When orthorhombic Cu2HgSiTe4 (No. 39) is calculated with LDA, the polycrystalline transverse sound velocity is 1.886 km/s and the ΘD (elastic) is 209.4 K.
We ran LDA on hexagonal gallium nitride (GaN) (No. 194) and found that its polycrystalline transverse sound velocity is 3.861 km/s and its ΘD (elastic) is 575.2 K. When GaN (P63mc) is measured, the transverse speed of sound is 4.444 km/s (single crystal, average of measured single-crystal elastic constants) and the Debye temperature is 600 K (298 K).
When CdZnSe2 (P-4m2) is calculated with r2SCAN, the polycrystalline transverse sound velocity is 1.968 km/s and the ΘD (elastic) is 223.4 K.
We ran PBEsol on KC (Immm) and found that its polycrystalline transverse sound velocity is 2.124 km/s and its ΘD (elastic) is 242.4 K.
When monoclinic Al4TeSeS2 (No. 6) is calculated with LDA, the polycrystalline transverse sound velocity is 2.055 km/s and the ΘD (elastic) is 234.7 K.
When monoclinic MgCd2SeTe2 (No. 8) is calculated with PBEsol, the polycrystalline transverse sound velocity is 1.640 km/s and the ΘD (elastic) is 173.6 K.
When gamma-yttrium disilicate is calculated with r2SCAN+rVV10, the polycrystalline transverse sound velocity is 4.008 km/s and the ΘD (elastic) is 570.1 K.
We ran PBEsol on Ga2AlN3 (I-4m2) and found that its polycrystalline transverse sound velocity is 4.582 km/s and its ΘD (elastic) is 680.4 K.
When B2AlP3 (Imm2) is calculated with PBEsol, the polycrystalline transverse sound velocity is 5.784 km/s and the ΘD (elastic) is 787.1 K.
When NbSi (Cmmm) is calculated with r2SCAN, the polycrystalline transverse sound velocity is 3.644 km/s and the ΘD (elastic) is 483.5 K.
We ran PBEsol on orthorhombic Cs2Pb2Br3I3 (No. 65) and found that its polycrystalline transverse sound velocity is 1.214 km/s and its ΘD (elastic) is 114.0 K.
We ran PBEsol on rhombohedral Ga2Al3P4As (No. 160) and found that its polycrystalline transverse sound velocity is 3.736 km/s and its ΘD (elastic) is 449.7 K.
We ran PET-MAD-S 1.6 (machine-learned potential) on cubic TaNbC2 (No. 227) and found that its polycrystalline transverse sound velocity is 3.432 km/s and its ΘD (elastic) is 507.5 K.
We ran PET-OMat-S (machine-learned potential) on orthorhombic MnFePtNi5 (No. 74) and found that its polycrystalline transverse sound velocity is 2.969 km/s and its ΘD (elastic) is 431.8 K.
When cubic thallium iodide is calculated with LDA, the polycrystalline transverse sound velocity is 1.198 km/s and the ΘD (elastic) is 122.8 K. As measured, TlI (Cmcm) has a Debye temperature of 103 K (polycrystal, calorimetric, specific heat at 1.7-20 K).
We ran revPBE on B2 ruthenium monosilicide and found that its polycrystalline transverse sound velocity is 3.448 km/s and its ΘD (elastic) is 490.6 K.
We ran PET-OMat-S (machine-learned potential) on CaZrC4 (P-1) (P-1 order with 50% unlike pairs) and found that its polycrystalline transverse sound velocity is 3.428 km/s and its ΘD (elastic) is 484.4 K.
We ran LDA on ZnIn2S2Se2 (Cmm2) and found that its polycrystalline transverse sound velocity is 2.123 km/s and its ΘD (elastic) is 243.9 K.
We ran PBEsol on orthorhombic InAlAsP (No. 25) and found that its polycrystalline transverse sound velocity is 2.856 km/s and its ΘD (elastic) is 328.6 K.
When orthorhombic Mg5ZnS6 (No. 65) is calculated with PBE, the polycrystalline transverse sound velocity is 4.129 km/s and the ΘD (elastic) is 523.1 K.
We ran PBE on In3Al2P5 (R3m) and found that its polycrystalline transverse sound velocity is 3.085 km/s and its ΘD (elastic) is 354.0 K.
When silicon-III is calculated with EDIP (force field), the polycrystalline transverse sound velocity is 2.371 km/s and the ΘD (elastic) is 302.9 K. In the lab, it shows a Debye temperature of 517 K (polycrystal, calorimetric, low-temperature heat capacity). In the lab, Si (Fd-3m) shows a transverse speed of sound of 5.34 km/s.
We ran LDA on wurtzite GaP (P63mc) and found that its polycrystalline transverse sound velocity is 3.540 km/s and its ΘD (elastic) is 431.2 K. When GaP (F-43m) is measured, the transverse speed of sound is 3.75 km/s and the Debye temperature is 446 K (300 K).
We ran PBE on platinum (Pt) and found that its polycrystalline transverse sound velocity is 1.616 km/s and its ΘD (elastic) is 218.2 K. In the lab, it shows a transverse speed of sound of 1730 m/s (293 K) and a Debye temperature of 225 K.